DFT results

formula & symmetry & system & theory & remark & result & experiment \\
\hline
Cu6PbWTe8 & F-43m & - & r2SCAN meta-GGA & - & ΔE$_f$ -0.14 eV/atom & - \\
Cs2GeClBr3 & Immm & -1% biaxial strain in the (001) plane & vdW-DF-C09 & - & m$_e$* 0.19 m_e & - \\
MnFe & Pm-3m & - & DFT-LDA & - & magnetic moment 1.45 μB/atom & - \\
Cu$_2$GeSe$_3$ & Cc & - & r2SCAN meta-GGA & - & minimum first-shell distance around Ge 2.373 angstrom; largest Ge–ligand distance in the first coordination shell 2.505 angstrom & - \\
SnTiS$_2$Se$_2$ & P-1 & using the SnSiS$_2$Se$_2$ cell parameters & rev-vdW-DF2 & - & DOS within ~0.2 eV of E$_F$ 0.329 states/eV per atom & - \\
NaLa2O3H & Immm & - & DFT (PBEsol) & - & computed bandgap energy 2.28 eV & - \\
Ti$_2$CoAl$_5$ & C2/m & - & TM & - & ΔE$_f$ -0.24 eV/atom & - \\
Mg$_2$CdZnS$_4$ & P3m1 & - & HSE06 hybrid DFT & - & average volume per atom 22.7 A^3/atom & - \\
Sn4HgSe5 & I4/mmm & - & r2SCAN meta-GGA & - & average volume per atom 26.5 A^3/atom & - \\
UCoP$_2$ & I4/mmm & - & HISS & - & computed bandgap energy 0.00 eV & - \\
C$_{12}$H$_{11}$Cl$_3$CoN$_6$ & P-1 & pressure: 1 GPa & r2SCAN+D3(BJ) & without LO-TO splitting & maximum zone-center phonon frequency (no LO-TO splitting) 3409 cm^-1 & - \\
ε-In$_2$S$_3$ & - & under uniaxial strain of +1.5% in the [0001] direction, other dimensions fixed & DFT (PBEsol) & - & m$_e$* 0.07 m_e & - \\
rock-salt YN & Fm-3m & - & PET-MAD-S 1.6 (machine-learned potential) & - & bulk modulus B$_0$ 149 GPa & - \\
C$_2$H$_6$N$_{10}$O$_2$ & P-1 & biaxially strained by -2% in the (001) plane & HSE06+D3 & - & average volume per atom 8.7 A^3/atom & unstrained C2H6N10O2 (P-1): volume = 8.73 Å³/atom (153 K, diffraction) \\
Tb2O3 & P-3m1 & +2% biaxial strain in the (0001) plane & DFT (PBEsol) & - & spin polarization ratio near the Fermi energy -100 %; maximum atom-resolved spin moment 5.810 μ_B; average in-plane stress (tensile positive) 5.038 GPa & - \\
BaFe$_4$O$_7$ & P6$_3$/m & under uniaxial strain of +2.25% in the [1-100] direction, other dimensions fixed & rigid-ion Morse (force field) & not the ground state & ΔE vs. the undeformed cell 4.082 meV/atom; tension-positive uniaxial stress 4.427 GPa & - \\
HfPt8 & I4/mmm & - & GFN1-xTB (tight binding) & - & C$_{44}$ 17.91 GPa; Poisson's ratio (Voigt–Reuss–Hill average) 0.440; polycrystalline longitudinal sound velocity 3.156 km/s; polycrystalline shear wave velocity 1.032 km/s; θ$_D$ from the mean sound velocity 133.3 K & - \\
Cr$_3$Si & Fm-3m & - & DFT-LDA & - & ΔE$_f$ -0.17 eV/atom & Cr3Si (Pm-3n): formation enthalpy = -30 kcal/mol, or -0.325 eV/atom (298 K) \\
Mn$_2$CuGe & P4/mmm & ↑↓↑↓ spin order & DFT-LDA & - & maximum atom-resolved spin moment 2.369 μ_B; E − E(FM start) 127.0 meV per Mn atom & - \\
Ir2PtPd & P4/mmm & - & SevenNet-l3i5 (machine-learned potential) & - & bulk modulus B$_0$ 269 GPa & - \\
Hg$_4$Sn$_2$S$_3$Te$_3$ & P3m1 & - & DFT (PBEsol) & - & DOS within ~0.4 eV of E$_F$ 0.287 states/eV per atom & - \\
HgZn$_4$S$_3$Se$_2$ & I-4m2 & - & Stillinger-Weber (force field) & - & average volume per atom 21.9 A^3/atom & - \\
IrCu$_2$Ni & I4/mmm & - & PET-OMat-S (machine-learned potential) & - & Hill-averaged shear modulus G$_H$ 59.13 GPa; Young's modulus E in the Hill approximation 160.8 GPa; C$_{11}$ 233.5 GPa; C$_{12}$ 180.3 GPa; C$_{13}$ 165.5 GPa; C$_{33}$ 234.6 GPa & - \\
In$_2$Se$_5$ & Cc & ε_[100] = -1%, uniaxial & rev-vdW-DF2 & - & average volume per atom 27.5 A^3/atom & - \\